First-principles data

MoAl2 (space group Fm-3m, no. 225) was studied in PBEsol (remark: without LO-TO splitting), where its top optical phonon equals 282 cm⁻¹.
rock salt LaTe (space group Fm-3m, no. 225) was studied in LDA, where its bulk modulus equals 67 GPa. In experiments on LaTe (Fm-3m), the bulk modulus is 55 GPa.
Fe2PI (space group R-3m) was studied in PBEsol, where its net moment equals 0.48 μB per atom.
Within PBE, Hf8O13 (space group R-3, no. 148) (remark: doubtful) is found to have a mean electron mass of 0.72 electron masses.
Sc2AlN3 (space group P-3m1, no. 164) was studied in PBE, where its mean electron mass equals 0.32 electron masses.
CdZnW2O8 (space group P2, no. 3) ((100) plane strained biaxially by +3%, remaining dimensions unchanged) was studied in PBEsol, where its mean distance to the nearest neighbour equals 1.906 Å, its shortest distance from O to its first shell of neighbours equals 1.796 Å and its longest distance from O to its first shell of neighbours equals 2.435 Å.
FeCo3 (space group Pm-3m, no. 221) was studied in PBE (remark: without LO-TO splitting), where its top optical phonon equals 290 cm⁻¹.
Hf3NbO8 (space group Pm-3m, no. 221) (ε_biax = +3% in the (001) plane) was studied in PBEsol, where its calculated band gap equals 0.00 eV.
Mg14CuCoO16 (space group P4/mmm, no. 123) (ε_biax = -3% in the (001) plane) was studied in PBE (remark: doubtful), where its density of states within about 0.4 eV of the Fermi level equals 0.130 states/eV per atom and its spin polarisation near the Fermi level equals -5.80 %.
Zn3CO (space group R32, no. 155) was studied in HSE06@PBE, where its calculated smallest direct gap equals 2.530 eV.
Na2Cu4S3 (space group C2/m, no. 12) (ε_biax = -2.4% in the (010) plane) was studied in HSE06, where its calculated band gap equals 1.02 eV.
Mg3PAs (space group Pmm2, no. 25) (ε_biax = +3% in the (010) plane) was studied in LDA, where its energy relative to the unstrained cell equals 13.11 meV/atom and its mean in-plane stress, positive in tension equals 2.974 GPa.
Pb2ZrTiO6 (space group I4mm, no. 107) (ε_biax = -0.8% in the (001) plane) was studied in r2SCAN (remark: doubtful), where its lattice constant c equals 8.487 Å, its shortest distance from Zr to its first shell of neighbours equals 1.938 Å, its longest distance from Zr to its first shell of neighbours equals 2.450 Å and its strain normal to the (001) plane equals 1.458 %.
Within PBE+D3, CdHgSe2 (space group P-4m2, no. 115) (constrained to the CdHgS2 lattice) (remark: without LO-TO splitting) is found to have a top optical phonon of 248 cm⁻¹.
CsPbBr2Cl (space group P4/mmm) (+2% biaxial strain in the (110) plane) was studied in AM05, where its energy relative to the unstrained cell equals 3.672 meV/atom and its mean in-plane stress, positive in tension equals 0.709 GPa.
Within PBE+D3(BJ), WVS4 (space group R3m, no. 160) (constrained to the WMoS4 lattice) is found to have a mean distance to the nearest neighbour of 2.377 Å and a mean distance from the V site to its 6 nearest neighbours of 2.347 Å.
Within PBE+D3(BJ), FePSe3 (space group R-3, no. 148) (remark: doubtful) is found to have a volume of 18.7 Å³ per atom. Experiment gives FePSe3 (R3) a volume of 22.43 Å³/atom (diffraction).
Ga2SeS (space group P3m1, no. 156) (P3m1 ordered phase, 0% dissimilar pairs) was studied in PBE+D3, where its calculated band gap equals 1.10 eV.
Mn2FePt3 (space group Cmmm, no. 65) (constrained to the Mn2FeNi3 lattice) was studied in LDA, where its mean distance to the nearest neighbour equals 2.364 Å and its mean distance from the Pt site to its 12 nearest neighbours equals 2.428 Å.
PtNiCu2 (space group C2/m) (+3% biaxial strain in the (010) plane, other dimensions held) was studied in PBE, where its density of states at the Fermi level equals 0.631 states/eV per atom, its mean Fermi velocity equals 4.402 10⁵ m/s and its mean in-plane stress, positive in tension equals 10.48 GPa.
cubic double perovskite ScBa2TaO6 (P4/mmm ordered phase, 100% dissimilar pairs) was studied in PBE, where its volume equals 14.3 Å³ per atom.
Within PW91, GeSiO4 (space group P21/c) (-0.5% uniaxial strain along [010]) (remark: doubtful: the differences between the cells may be largely numerical noise or rounding) is found to have a hole mass (harmonic mean over directions) of 1.297 m_e.
ZnHgS2 (space group P-4m2, no. 115) was studied in Stillinger-Weber (force field), where its bulk modulus equals 77 GPa.
CdSnO3 (space group R32, no. 155) ((11-20) plane strained biaxially by +3%, remaining dimensions unchanged) was studied in PBE, where its mean distance to the nearest neighbour equals 2.166 Å, its shortest distance from Cd to its first shell of neighbours equals 2.258 Å and its longest distance from Cd to its first shell of neighbours equals 2.645 Å.
Within PBEsol, cubic perovskite CsSnI3 (uniaxial [001] strain of -0.8%) is found to have an energy relative to the unstrained cell of 0.461 meV/atom and a uniaxial stress, positive in tension of -0.370 GPa.
Sb2Te3 (space group R-3m) (at 3 GPa) was studied in PBE+D3(BJ), where its lattice constant a equals 4.186 Å, its lattice constant c equals 29.10 Å, its density equals 7.066 g/cm³, its mean distance to the nearest neighbour equals 2.993 Å, its shortest distance from Te to its first shell of neighbours equals 2.967 Å and its longest distance from Te to its first shell of neighbours equals 3.095 Å. In experiments on Sb2Te3 (Bi2Te3-type rhombohedral, R-3m) at ambient pressure, a = 4.267, c = 30.451 Å (300 K, hexagonal setting, neutron powder diffraction). In experiments on Sb2Te3 (R-3m) at ambient pressure, the density is 6.52 g/cm³.
RuNi (space group C2/m, no. 12) (constrained to the RuRh lattice) was studied in PBE, where its density of states within about 0.2 eV of the Fermi level equals 1.449 states/eV per atom and its mean Fermi velocity equals 2.734 10⁵ m/s.
AuCrTe2 (space group P-3m1, no. 164) (ε_biax = +1% in the (11-20) plane) was studied in PBE, where its lattice constant a equals 4.341 Å, its lattice constant c equals 5.960 Å, its density equals 8.706 g/cm³, its mean distance to the nearest neighbour equals 2.850 Å, its shortest distance from Te to its first shell of neighbours equals 2.807 Å and its longest distance from Te to its first shell of neighbours equals 3.017 Å.
FePt6Si (space group P4/mmm) was studied in RPBE, where its density of states within about 0.4 eV of the Fermi level equals 0.734 states/eV per atom and its largest spin moment on one atom equals 3.270 μB.
SnZrGe2O8 (space group Pmm2, no. 25) was studied in PBE+D3(BJ), where its hole mass (harmonic mean over directions) equals 1.695 m_e.
BaSb2 (space group P6/mmm, no. 191) was studied in PBEsol, where its density of states within about 0.2 eV of the Fermi level equals 0.561 states/eV per atom and its mean Fermi velocity equals 5.224 10⁵ m/s.
Within LAK, WVSe4 (space group P-6m2) (-0.75% uniaxial strain along [1-100]) is found to have a density of states within about 0.2 eV of the Fermi level of 0.089 states/eV per atom, a spin polarisation near the Fermi level of -43.27 % and a largest spin moment on one atom of 1.100 μB.